Computed values

ZrSrSO₆ (P312, No. 149), sheared by +3.6% between the [112̄0] and [0001] axes
functional: DD-r2SCANH
calculated E_gap: 5.40 eV

In₅N₂P₂As (Imm2, No. 44)
functional: r2SCANh
calculated E_gap: 0.38 eV

ordered Cd₀.₅Hg₀.₅C₂N₂S₂ (I4̄, No. 82)
functional: HSE06
calculated E_gap: 3.60 eV
expt.: band gap 3.27 eV

GaCuPdRu (Pmmm, No. 47)
functional: LDA
calculated E_gap: 0.00 eV

Co₅As (Cmmm, No. 65)
functional: HSE06
remark: doubtful: the cell isn't fully relaxed
calculated E_gap: 0.00 eV

InSb, uniaxially strained by +2.4% along [110]
functional: LDA
calculated E_gap: 0.00 eV
expt.: unstrained InSb (zincblende, F-43m): band gap 0.17 eV (300 K)

Ag₂AcBS₄ (I222, No. 23)
functional: HSE06
remark: doubtful
calculated E_gap: 1.53 eV

chalcopyrite ZnGeP₂, +2.4% equibiaxial strain in (001)
functional: HSE06
calculated E_gap: 1.76 eV
expt.: unstrained ZnGeP2 (I-42d): band gap 2.0 eV (single crystal, absorption edge and electroreflectance)

BSb (P4₂/mnm, No. 136)
functional: evGW0@r2SCAN
calculated E_gap: 1.00 eV

VMoSi2C4 (P3m1), at 4 GPa
functional: r2SCAN
calculated E_gap: 0.00 eV

Mo₂WS₂Se₄ (Cm, No. 8), [010] axis strained by +2.4%, remaining dimensions unchanged
functional: HISS+SOC
calculated E_gap: 1.29 eV

Pd2CoAu (P4/mmm)
functional: PBEsol+SOC
calculated E_gap: 0.00 eV

ordered Mg₀.₅Zn₀.₅PbTe₂ (R3m, No. 160)
functional: HSE06
calculated E_gap: 1.12 eV

CrB-type YSi (Cmcm), -4.5% uniaxial strain along [010], other dimensions held
functional: optPBE-vdW
calculated E_gap: 0.00 eV
expt.: unstrained YSi (Cmcm): band gap 0 eV (metallic, no gap)

CdMg3SeTe3 (R3m), at 2 GPa
functional: LDA
calculated E_gap: 1.24 eV

ZnKRbO₂ (I4mm, No. 107)
functional: HSE06
calculated E_gap: 3.43 eV